1. monoclinic Ti$_{2}$WSi$_{2}$Ge$_{4}$ (space group C2): LAK computed band-gap energy 0.00 eV
2. zincblende GaP (space group F$\bar{4}$3m): HSE06@PBE computed band-gap energy 2.25 eV; vs experiment: band gap = 2.3 eV (p-type)
3. monoclinic YInSc$_{8}$Ga$_{2}$N$_{12}$ (space group C2/m): PBEsol computed band-gap energy 0.35 eV
4. tetragonal CeO$_{2}$ (space group I4$_{1}$/amd): revPBE+D3(BJ) computed band-gap energy 1.55 eV; vs experiment: CeO2 (fluorite, Fm-3m): band gap = 3.23 eV (diffuse reflectance)
5. hexagonal WP (space group P$\bar{6}$m2), (11$\bar{2}$0) slab, 9.6 Å thick film: revPBE computed band-gap energy 0.00 eV; vs experiment: bulk WP (B31, Pnma): band gap = 0 eV (a metal, no gap)
6. hexagonal TaMoC$_{2}$ (space group P$\bar{6}$m2): PBEsol computed band-gap energy 0.00 eV
7. monoclinic ordered SnS$_{1.25}$Te$_{0.25}$Se$_{0.5}$ (space group Cm): PBE (remark: doubtful: the gap is so narrow that the bands may be crossed or inverted) computed band-gap energy 0.14 eV
8. trigonal ordered Cd$_{0.5}$Zn$_{0.5}$Se (space group P3m1): r2SCAN+D3(BJ)-ATM computed band-gap energy 1.24 eV; vs experiment: Cd0.5Zn0.5Se (alloy, F-43m): band gap = 2.1 eV (experimental value quoted from Adachi's 2009 compilation)
9. monoclinic NaLi$_{2}$N$_{3}$C$_{3}$O$_{3}$ (space group Cm): PBE computed band-gap energy 4.67 eV
10. tetragonal Li$_{2}$AuNiO$_{4}$ (space group I$\bar{4}$m2), (100) slab, 6.5 Å thick film: PW91 computed band-gap energy 0.00 eV
11. hexagonal BN (space group P$\bar{6}$m2), free-standing 2D crystal, 1L: HSE06 computed band-gap energy 5.64 eV; vs experiment: BN (P-6m2): optical gap = 5.83 eV (film, 1 layer, UV-vis absorption)
12. tetragonal RbGaF$_{4}$ (space group I$\bar{4}$m2), (100) slab, 14.8 Å thick film: HSE06@PBE computed band-gap energy 7.13 eV
13. rhombohedral ordered Ge$_{0.5}$Si$_{0.5}$CrTe$_{3}$ (space group R3), free-standing 2D crystal, 2-layer: PBE+D3(BJ) computed band-gap energy 0.31 eV
14. monoclinic HfNbS$_{4}$ (space group P2/m): PBEsol computed band-gap energy 0.00 eV
15. rhombohedral ordered Si$_{0.5}$Ge$_{0.25}$Sn$_{0.25}$ (space group R3m): rSCAN computed band-gap energy 0.15 eV
16. 3R-MoSe$_{2}$ (space group R3m): SCAN computed band-gap energy 0.97 eV; vs experiment: MoSe2 (R3m): optical gap = 1.54 eV (nanostructure, 1 layer, photoluminescence)